First-principles data

Compound & Symmetry & System & measured & Theory & Mean atomic volume [A^3/atom] \\
\hline
In5Sn & R32, No. 155 & -2% equibiaxial strain in (0001) & - & PBE+SOC & 27.6 \\
titanium orthosilicate (TiSiO4) & I41md, No. 109 & - & - & MACE-MPA-0 (machine-learned potential) & 9.3 \\
O8SiSnZr2 & I-4m2, No. 119 & -1% equibiaxial strain in (001) & - & CHGNet 0.3.0+D3(BJ) (machine-learned potential) & 12.2 \\
LaPtSb & P-6m2, No. 187 & - & - & PET-MAD-S 1.6 (machine-learned potential) & 25.5 \\
OSb2Se2 & P4/nmm, No. 129 & - & - & PBE+D4 & 22.2 \\
Al3Ga4InN8 & Cm, No. 8 & uniaxially strained by +2% along [001] & - & DFT-PBE & 11.9 \\
AlIn2Sb3 & Imm2, No. 44 & - & - & DFT-PBEsol & 32.6 \\
zinc blende chromium antimonide & - & - & CrSb (P63/mmc): volume = 19.88 Å³/atom (diffraction) & DFT-PBE & 28.8 \\
Al3NPSb & P3m1, No. 156 & - & - & PET-MAD-S 1.6 (machine-learned potential) & 19.2 \\
PbSe2Sn & R-3m, No. 166 & - & - & AM05 & 27.5 \\
F2STa & P4/mmm, No. 123 & +1% equibiaxial strain in (001) & - & DFT-PBEsol & 19.5 \\
Ge2Si & Pmn21, No. 31 & - & - & SevenNet-l3i5 (machine-learned potential) & 22.5 \\